formula, symmetry, method, result, measured
IrIn3F, Cmmm, r²SCAN+rVV10, mean atoms-in-molecules (AIM) basin volume for Ir 29.1 Å^3; mean atoms-in-molecules (AIM) basin volume for In 27.9 Å^3; mean atoms-in-molecules (AIM) basin volume for F 17.7 Å^3, -
hexagonal YAg6Al4, P-6m2, r2SCAN, unscreened free-electron (Drude) plasma energy 5.39 eV; minimum unscreened plasma energy over polarizations 5.05 eV; lowest plasmon excitation energy 11.03 eV; −ε1/ε2 at 633 nm 0.36; total solar absorptance of an opaque surface 33 %; light transmittance τv of a 10 nm layer 25 %, -
LiC5H3O2N4·2H2O, P1, r²SCAN+rVV10, volume 8.9 Å³ per atom, "volume 9.40 Å³/atom (293 K, diffraction)"
trigonal RbInGa2I8, P-3, r²SCAN+rVV10, Bader partial charge averaged over Rb sites 0.89 e; Bader partial charge averaged over In sites 0.66 e; Bader partial charge averaged over Ga sites 1.04 e; Bader partial charge averaged over I sites -0.45 e, -
NaBaYWO6, F-43m, HSE06, computed band gap 3.93 eV, -
tetragonal Zr5Ru4Rh, P4/mmm, r2SCAN, DOS at the Fermi level 0.37 per eV per atom, -
orthorhombic Ba4Ni3CoS8, Amm2, r2SCAN, S 3p orbital occupancy per atom 5.1; EF-referenced center of mass of the occupied S 3p partial DOS -3.07 eV, -
tetragonal Sr4Mg3In, P4/mmm, r2SCAN, computed band gap 0.00 eV, -
monoclinic CsPuIrO6, C2/m, r2SCAN, density of states at the Fermi energy including spin-orbit interaction 0.13 per eV per atom, -
monoclinic ScZr5Au6, Cm, r2SCAN, bulk resistivity times mean free path along the axis where the product is largest 41.0 ×10⁻¹⁶ Ω m²; current spin polarization -6 %, -
monoclinic Cs3NaU2Se6, C2/m, r²SCAN+rVV10, "unsigned on-site spin magnetic moment (U, w/ SOC) 1.90 μB; net spin magnetic moment including spin–orbit interaction 3.77 μB per formula unit", -
tetragonal CrTiIrO6, P42nm, r²SCAN+U, "unsigned on-site spin magnetic moment (Cr, w/ SOC) 2.25 μB; unsigned on-site spin magnetic moment (Ir, w/ SOC) 0.60 μB; net spin magnetic moment including spin–orbit interaction 1.22 μB per formula unit", -